Calculated properties

formula; space group; measured; functional; V/N [Å³ per atom]
monoclinic CuO; -; volume = 10.13 Å³/atom (diffraction); BLYP; 12
D03 Fe3Si; -; volume = 11.34 Å³/atom (diffraction); r2SCAN+D3; 11
hcp Ho; -; volume = 31.12 Å³/atom (diffraction); LAK; 33
Cs2MgGe3Se8; P212121; volume = 30.95 Å³/atom (293 K, diffraction); rev-vdW-DF2; 31
Ti2GaN MAX phase; -; -; optB88-vdW; 13
alpha-ThSi2-type LaSi2; I41/amd; -; revPBE; 22
Cs2SnP2Se6; P21/c; volume = 32.97 Å³/atom (293 K, diffraction); HSE06+D3; 31
cubic CoSe2; Pa-3; volume = 16.76 Å³/atom (diffraction); vdW-DF2; 19
C1b MnNiSb; -; volume = 17.16 Å³/atom (diffraction); DFT (LDA); 16
Th3N4; R-3m; volume = 16.96 Å³/atom (diffraction); DFT-PBE; 17
Heusler Ru2MnGa; -; -; BLYP; 14
GdCd4O(BO3)3; Cm; volume = 12.04 Å³/atom (293 K, diffraction); r2SCAN0; 12
CsCl-type LuPd; Pm-3m; volume = 20.04 Å³/atom (diffraction); DFT-HSE06; 20
jamesonite (Pb4FeSb6S14); -; volume = 24.27 Å³/atom (296 K, diffraction); r2SCAN+rVV10; 24
rock salt EuTe; -; volume = 35.68 Å³/atom (diffraction); AM05; 33
ThOS; P4/nmm; volume = 17.66 Å³/atom (diffraction); DFT-r2SCAN; 18
TbScO3; Pnma; volume = 12.39 Å³/atom (diffraction); DFT-PBEsol; 12
Bi12SiO20; I23; volume = 15.63 Å³/atom (diffraction); DFT-PBEsol; 15
Li4GeS4; Pnma; volume = 18.59 Å³/atom (diffraction); r2SCAN0; 18
marcasite-type FeSe2; Pnnm; volume = 16.61 Å³/atom (diffraction); RPBE; 17
cubic spinel CdCr2O4; -; volume = 11.34 Å³/atom (diffraction); revPBE+D3; 11
monoclinic WO3; P2_1/c; volume = 13.22 Å³/atom (diffraction); PET-OMATPES (a learned potential that was trained on r2SCAN), at its own relaxed structure and not DFT's; 13
MgB4; Pnma; volume = 9.04 Å³/atom (diffraction); r2SCAN-L; 9
rock salt PbTe; Fm-3m; volume = 33.73 Å³/atom (diffraction); DFT-PBEsol; 33
inverse spinel CuFe2O4; Imma; -; HSEsol; 10
LaSbS2Br2; P2_1/c; volume = 28.48 Å³/atom (diffraction); optB88-vdW; 28
rock salt RbF; -; volume = 22.43 Å³/atom (diffraction); r2SCAN0; 22
full-Heusler Ru2TiGe; -; -; MACE-MPA-0 (a learned potential that was trained on PBE), at its own relaxed structure and not DFT's; 14
sphalerite ZnSe; -; volume = 22.76 Å³/atom (diffraction); vdW-DF-cx; 23
Cd2SnO4; Pbam; volume = 12.51 Å³/atom (diffraction); DFT-PBEsol; 13
PtSe2; P-3m1; volume = 20.18 Å³/atom (diffraction); DFT-r2SCAN; 23
WCl4; C2/m; -; revTPSS; 33